At the HISS+SOC level, Ti2Mo8AlNi [P-1] shows a density of states within about 0.4 eV of the Fermi level of 0.649 states/eV per atom.
At the PET-OMat-S (machine-learned potential) level, Mo2W2PdPt7 [Pmm2] (+1.5% biaxial strain in the (001) plane) shows an energy relative to the unstrained cell of 10.74 meV/atom and a mean in-plane stress, positive in tension of 7.275 GPa.
According to DFT (r2SCAN), PbZn7O8 [P3m1] has a hole mass (harmonic mean over directions) of 2.615 m_e.
At the DFT-PBEsol level, MnFePtNi9 [P4mm] shows a density of states within about 0.4 eV of the Fermi level of 1.199 states/eV per atom, a spin polarisation near the Fermi level of -29.14 % and a largest spin moment on one atom of 3.192 μB.
At the DFT (r2SCAN) level, LuMoN2 [R-3m] shows a density of 10.90 g/cm³, a mean distance to the nearest neighbour of 2.229 Å, a lattice constant a of 3.175 Å, a lattice constant c of 15.65 Å and a mean distance from the Lu site to its 6 nearest neighbours of 2.294 Å.
At the MACE-MPA-0 (machine-learned potential) level, Ti6Al2C [Fm-3m] shows a volume of 15.3 Å³ per atom.
According to DFT (LDA), In2Al2PSb3 [P-4m2] has a computed smallest direct gap of 0.255 eV.
According to DFT (r2SCAN), Ag2ZnSnS3Te [Cm] (Cm order with 100% unlike pairs) has a lattice constant a of 8.161 Å, a lattice constant b of 7.839 Å, a lattice constant c of 7.425 Å, a density of 5.216 g/cm³ and a mean distance to the nearest neighbour of 2.448 Å.
According to DFT (LDA), MnFe3Co3Pt [P4mm] (remark: not the ground state; doubtful) has a computed band gap of 0.00 eV.
At the hybrid DFT (HSE06) level, K2Pd2CoS4 [Fmmm] (spins alternating (010) planes) shows a computed band gap of 2.02 eV.
According to DFT-PBEsol, Na2AgAuTe2 [Amm2] has a density of states within about 0.4 eV of the Fermi level of 0.044 states/eV per atom and an energy relative to the P-6m2 order of 3.398 meV/atom.
According to OFR2, La2OsIrSi4 [Amm2] has a density of states within about 0.2 eV of the Fermi level of 0.433 states/eV per atom.
At the r2SCAN+D3(BJ)-ATM level, RbF [R3m] shows a volume of 22.0 Å³ per atom. In experiments on RbF (Fm-3m), the volume is 22.43 Å³/atom (diffraction).
At the hybrid DFT (HSE06) level, VO [F-43m] (remark: not the ground state) shows a net moment of 1.27 μB per atom.
According to hybrid DFT (HSE06), NaNbWO6 [P-42_1m] (-0.5% biaxial strain in the (001) plane) has a volume of 12.4 Å³ per atom.
According to PET-OMAD-S (machine-learned potential), Ir2AgRu4 [Imm2] (at 2 GPa) has a volume of 13.9 Å³ per atom.
At the DFT-PBEsol level, Cs2NiH4 [I4/mmm] shows a lattice constant a of 6.095 Å, a lattice constant c of 8.295 Å, a density of 3.541 g/cm³ and a mean distance to the nearest neighbour of 1.963 Å.
At the BEEF-vdW level, LiNbPt2 [P4/mmm] (+1% biaxial strain in the (001) plane) shows a density of states within about 0.2 eV of the Fermi level of 0.647 states/eV per atom, a mean Fermi velocity of 5.083 10⁵ m/s, an energy relative to the unstrained cell of 1.895 meV/atom and a mean in-plane stress, positive in tension of 1.613 GPa.
According to r2SCAN+D3(BJ), Hf2TiS5Se [P3m1] (on the lattice of Hf2SnS5Se) has a median energy of the optical transitions of 3.443 eV.
At the DFT-PBEsol level, Sc3IrO [R-3c] shows a density of states within about 0.2 eV of the Fermi level of 1.022 states/eV per atom.
At the DFT (r2SCAN) level, BaRh3Sn2 [P6/mmm] (-3% biaxial strain in the (11-20) plane) shows a mean in-plane stress, positive in tension of -7.856 GPa.
According to DFT (r2SCAN), Y4GeBiSe2 [Imma] (at 0.5 GPa) has a volume of 26.3 Å³ per atom.
At the DD-RSH-CAM level, In7BiO12 [P1] (on the lattice of BiSb7O12) shows a computed band gap of 2.44 eV.
At the r2SCAN+rVV10 level, MnP2Se2 [P-3m1] (remark: doubtful: it relaxed to a cell whose proportions differ from the given one's by over 8%) shows a density of states within about 0.2 eV of the Fermi level of 0.507 states/eV per atom, a spin polarisation near the Fermi level of 7.06 % and a largest spin moment on one atom of 3.108 μB.